LiMg2AlTe4 [I-42m]; HSE06; theoretical smallest direct gap 3.35 eV; theoretical band gap with SOC 3.08 eV
orthorhombic GaHo$_4$S$_9$Sb [Aea2]; HSE06 (remark: 4f levels left out); theoretical smallest direct gap 3.21 eV
AgZnAlTe3 [Cm]; HSE06; theoretical smallest direct gap 1.61 eV; theoretical band gap with SOC 1.47 eV
monoclinic Mg$_2$O$_8$PtSn$_2$ [C2/m]; HSE06; theoretical smallest direct gap 4.34 eV; D$_{calc}$ 6.45 g/cm³; decomposition energy (negative if stable) 42 meV per atom
trigonal AlPSeZn [P3m1]; HSE06; theoretical smallest direct gap 2.96 eV; theoretical band gap with SOC 2.61 eV
tetragonal AsBa$_4$BrTe$_2$ [I4/mmm]; HSE06; theoretical smallest direct gap 1.40 eV; theoretical band gap with SOC 1.28 eV
monoclinic N$_{14}$O$_8$Si$_{15}$ [Pc]; HSE06; theoretical smallest direct gap 4.98 eV
TlTaWMoSe6 [P-6]; HSE06; theoretical smallest direct gap 1.44 eV; theoretical band gap with SOC 0.97 eV
Ba5Bi2O9Cl2 [P63/mmc]; HSE06; theoretical smallest direct gap 3.74 eV; theoretical band gap with SOC 3.74 eV
chalcopyrite As$_2$MgSn; HSE06; theoretical smallest direct gap 1.30 eV; theoretical band gap with SOC 1.21 eV
anatase hafnia [I4$_1$/amd]; r2SCAN; theoretical smallest direct gap 5.28 eV [experiment: HfO2 (monoclinic, P21/c): smallest direct gap = 5.61 eV (powder, 300 K, diffuse reflectance)]
tetragonal ordered AlSb$_{0.5}$As$_{0.5}$ [P$\bar{4}$m2]; r2SCAN+rVV10; theoretical smallest direct gap 1.03 eV